Simulation summary

GdPaPt2 (P21/m) by DFT (r2SCAN) (remark: the magnetic order is undecided) -> max. atomic moment 7.06 Bohr magnetons, saturation magnetization 0.00 T, ferromagnetic stabilization energy relative to the lowest competing magnetic order -2 meV per magnetic atom
DyCuS2 (Pnma) by r2SCANh -> average volume per atom 20.7 Å³/atom; vs measured: volume = 20.95 Å³/atom (diffraction)
CuRhSe2 (No. 164) by r2SCAN+rVV10 -> magnetic moment per atom 0.00 μB per atom
AgUF6 (No. 132) by r2SCAN+U (remark: the magnetic order is undecided) -> max. atomic moment 0.89 Bohr magnetons, saturation magnetization 0.00 T, ferromagnetic stabilization energy relative to the lowest competing magnetic order 0.0 meV per magnetic atom
CsPt2Se3 (No. 166) by r2SCAN+rVV10 -> formation energy -0.76 eV atom⁻¹
half-Heusler MgAuSn by DFT-PBE -> average volume per atom 23.0 Å³/atom; vs measured: volume = 21.95 Å³/atom (diffraction)
CsLuSiS4 (No. 4) by HSEsol -> calculated min. direct gap 4.01 eV, density ρ 4.28 g/cc, energy above the lowest-energy combination of other phases -32 meV per atom
FeSeBr (No. 29) by r2SCAN+rVV10 -> magnetic moment per atom 0.00 μB per atom
LiMg4B3N6 (No. 229) by DFT (r2SCAN) -> average volume per atom 10.4 Å³/atom
CdAs (No. 136) by r2SCAN+rVV10 -> density ρ 5.91 g/cc, energy above the lowest-energy combination of other phases 25 meV per atom, cohesion energy 2.32 eV atom⁻¹; vs measured: CdAs (orthorhombic, Pbca): density = 6.63 g/cm³
BaCuFeSe3 (C2/m) by DFT (r2SCAN) -> calculated min. direct gap 1.06 eV
Cs2CuCl4 (Pnma) by r2SCAN+rVV10 -> density ρ 3.54 g/cc, energy above the lowest-energy combination of other phases 13 meV per atom, cohesion energy 3.28 eV atom⁻¹
Cs2PbTa2O7 (No. 166) by DFT (r2SCAN) -> magnetic moment per atom 0.00 μB per atom
K2InBi (No. 73) by DFT (r2SCAN) -> formation energy -0.38 eV atom⁻¹
LuAsO4 (I41/a) by an optimally tuned hybrid (PBE-based, with a spin-orbit correction) -> calculated Eg,dir − Eg,fund (OT hybrid functional) 0.00 eV
Y3FeO6 (Cmc21) by DFT-PBE -> average volume per atom 13.5 Å³/atom